First-principles data

- Pb2ZrTiO6 (space group Amm2, no. 38), biaxial ε∥ = +1.5%, (001) plane: PBEsol strain energy per atom 4.893 meV/atom, half-trace of the in-plane stress tensor (compression negative) 4.027 GPa
- ScNbO4 (space group Cmmm): PBEsol calculated electronic band gap 2.13 eV; vs measured: ScNbO4 (P2/c): optical gap = 4.8 eV (from a fit with excitons, not a Tauc plot, at room temperature, by diffuse reflectance, on a powder)
- In2Ga2NAs3 (space group R3m, no. 160): PET-OMat-S (machine-learned potential) bulk modulus B 63 GPa
- Sb2Te3, sheet, +3% biaxial strain in its plane: CHGNet 0.3.0 (machine-learned potential) strain energy per atom 3.083 meV/atom, mean normal membrane stress (tension positive) 0.403 N/m
- InAl2P2As (space group P3m1, no. 156), [1-100], [11-20] shear strain component = +3.38%: HSEsol calculated electronic band gap 1.15 eV
- ScAlO3 (space group R32), +2.4% uniaxial strain along [0001]: PBE ⟨ε⊥⟩ -0.534 %
- MnFe2CoB2 (space group Cm): PBEsol heat of formation -0.38 eV/atom
- WNbCo6 (space group P-6m2, no. 187): PBEsol N(E) within ~0.2 eV of EF 0.969 states/eV per atom
- MgMnSb2 (space group P4/nmm, no. 129): PBEsol magnetization M 0.00 μB/atom
- CaZrFe4 (space group F-43m, no. 216): MACE-MPA-0 (machine-learned potential) GH 47.78 GPa, aggregate Young's modulus Y (VRH) 125.3 GPa, c11 162.3 GPa, c12 84.51 GPa, c44 54.83 GPa
- Si-II, uniaxially strained by +2.4% along [110], zero transverse strain: PBE N(E) within ~0.2 eV of EF 0.360 states/eV per atom, Fermi velocity averaged over the Fermi surface 12.63 10⁵ m/s, strain energy per atom 6.027 meV/atom, axial stress under uniaxial loading (tensile positive) 4.922 GPa
- Sc2Ge2Te5 (space group P-3m1, no. 164), biaxial ε∥ = -2%, (0001) plane: r²SCAN+rVV10 mh* (harmonic average over directions) 0.623 m0, strain energy per atom 6.833 meV/atom, half-trace of the in-plane stress tensor (compression negative) -1.976 GPa
- Cd2Al3GaS8 (space group C2), +1.5% biaxial strain in the (010) plane: PBEsol average electron effective mass 0.25 m0
- ordered PbGe0.5Si2.5 (space group Cm, no. 8): LDA bulk modulus B 71 GPa
- SnGeSeTe (space group Pmn21), -1% uniaxial strain along [001]: TASK calculated smallest direct gap 0.989 eV
- chalcopyrite CuGaTe2: PBEsol+D3(BJ) calculated electronic band gap 0.52 eV; vs measured: band gap = 1.2 eV (chalcopyrite, 300 K)
- Ga5AlN6 (space group P3m1, no. 156): LDA average electron effective mass 0.20 m0
- beta-P4S5, [100], [010] shear strain component = +5.4%: PBEsol+D3(BJ) (remark: doubtful) mh* (harmonic average over directions) 1.995 m0
- Sc2CO (space group P-6m2, no. 187): SevenNet-l3i5 (machine-learned potential) volume per atom 14.2 Å³ per atom
- ordered ZnS0.5Se0.5 (space group P3m1, no. 156): PBE+D3(BJ) mh* (harmonic average over directions) 0.344 m0
- ZrO2 (space group Pca21, no. 29), biaxial ε∥ = -1%, (001) plane: PBEsol (remark: doubtful) average electron effective mass 1.21 m0
- TiN, +0.5% axial strain in the [111] direction: GFN1-xTB (tight binding) strain energy per atom 0.286 meV/atom, axial stress under uniaxial loading (tensile positive) 1.324 GPa
- CsTl2FeF6 (space group Fm-3m): PBE+U lattice parameter a 9.489 Å
- Bi5SbS6 (space group P3m1): PBE+D3(BJ) N(E) within ~0.4 eV of EF 0.149 states/eV per atom